First-principles data

Fe2NiGa (F-43m) was studied in PBEsol+SOC, where its electronic density of states near the Fermi level (within about 0.2 eV) equals 0.546 states/eV per atom, its maximum atom-resolved spin moment equals 2.602 μ_B and its maximum absolute local orbital moment equals 0.054 μ_B. PbBaSe₂ (P6₃/mmc) was studied in SG4, where its calculated VBM–CBM gap equals 1.2 eV. Cu₂BaGeS₃Se (P1) ((100)-plane biaxial strain: +1%) was studied in PBEsol (remark: without LO-TO splitting), where its highest phonon wavenumber at q = 0 (without LO–TO splitting) equals 378 cm-1. Within PET-OMat-S (machine-learned potential), Y₃La₅Mg₄ (I4/mmm) is found to have an atomic volume of 32 A^3/atom. Ga₃In₂P₃Te₃ (Pmm2) was studied in SCAN (remark: doubtful: it includes the strain energy of another functional's geometry), where its formation energy per atom equals -0.3 eV atom⁻¹. Al₂Cs₂P₂S (C2/m) was studied in HSE12s+SOC (remark: without LO-TO splitting), where its highest phonon wavenumber at q = 0 (without LO–TO splitting) equals 443 cm-1. ordered Mg₀.₂₅Zn₀.₇₅Se (R3m) was studied in PBEsol (remark: without LO-TO splitting), where its highest phonon wavenumber at q = 0 (without LO–TO splitting) equals 317 cm-1. Within HSE06, Pb₃GeO₈ (P-4m2) (remark: doubtful) is found to have a calculated minimum vertical band gap of 1.012 eV. Cu₃Fe₂ (I4/mmm) was studied in PBEsol+DMFT, where its maximum dynamically screened moment of a d shell in the paramagnetic state equals 2.245 μ_B and its instantaneous d-shell moment (maximum over sites) equals 2.563 μ_B. Within optB88-vdW, Fe₂PbI₆ (C2/m) is found to have a formation energy per atom of -0.7 eV atom⁻¹. As measured, Fe2PbI6 (phase not stated) has a formation enthalpy of -425.1 kJ/mol, or -0.4895 eV/atom. Within PBEsol, Mn₂V₃TaTi₄ (Amm2) (+3% [100] uniaxial strain) is found to have an electronic density of states near the Fermi level (within about 0.2 eV) of 1.499 states/eV per atom. VTaSi₂As₂ (P4mm) was studied in r²SCAN, where its electronic density of states near the Fermi level (within about 0.2 eV) equals 0.231 states/eV per atom. Within PET-OMAD-S (machine-learned potential), CuY (Pm-3m) is found to have an atomic volume of 20 A^3/atom. Within HSE06, rock-salt CaO (Fm-3m) (-1.6% uniaxial strain along [110]) is found to have a calculated VBM–CBM gap of 5.3 eV. Experiment gives unstrained CaO (Fm-3m) a band gap of 7.0 eV. ZnAg₃La₄ (P4/mmm) was studied in PET-OMAD-S (machine-learned potential) (remark: without LO-TO splitting), where its highest phonon wavenumber at q = 0 (without LO–TO splitting) equals 122 cm-1. Within HSE06, Ti₃Se (R-3c) is found to have an atomic volume of 18 A^3/atom. MoNbS₃Se (P3m1) (-0.75% [11-20] uniaxial strain) was studied in HSEsol, where its calculated VBM–CBM gap equals 0.0 eV. Within PBEsol+DMFT, ordered Ta₀.₅Nb₁.₅Se (P4mm) is found to have a maximum dynamically screened moment of a d shell in the paramagnetic state of 0.106 μ_B, an instantaneous d-shell moment (maximum over sites) of 1.724 μ_B and an effective mass enhancement of 1.093. Within r²SCAN, In₂Ti₆O (Fm-3m) is found to have an atomic volume of 16 A^3/atom. Within LDA, Ag₂CO₃ (P2₁/m) (under an applied pressure of 8 GPa) is found to have an atomic volume of 11 A^3/atom. Experiment gives Ag2CO3 (P21/m) at ambient pressure a volume of 12.57 Å³/atom (diffraction). Within HSEsol, CuRh₂Mg₃ (Cmmm) (remark: without LO-TO splitting) is found to have a highest phonon wavenumber at q = 0 (without LO–TO splitting) of 343 cm-1. ScLaAsTe (R3m) was studied in LAK, where its formation energy per atom equals -1.5 eV atom⁻¹. Rh₂LaSi₂N (I4/mmm) (biaxially strained by +4.5% in the (100) plane, cell otherwise fixed) was studied in HISS, where its lowest Γ-point phonon frequency excluding acoustic modes (imaginary reported as negative) equals 78.96 cm-1. Within r²SCAN, ScLaS₂ (P4/mmm) is found to have an atomic volume of 22 A^3/atom.